Q: What does PBE give for filled skutterudite Ru$_4$CeSb$_{12}$?
A: The computed least direct gap is 0.12 eV.
Measurements on it find an optical gap of 0.05 eV (filled skutterudite, zero gap from resistivity, optical).

Q: What does LC-ωPBE give for hexagonal RbScSe$_2$O$_6$ in P6$_3$mc, no. 186 (based on the r2SCAN crystal structure)?
A: The computed least direct gap is 11.56 eV.
Experimentally, it has an optical gap of 4.9 eV (298 K, UV-vis diffuse reflectance).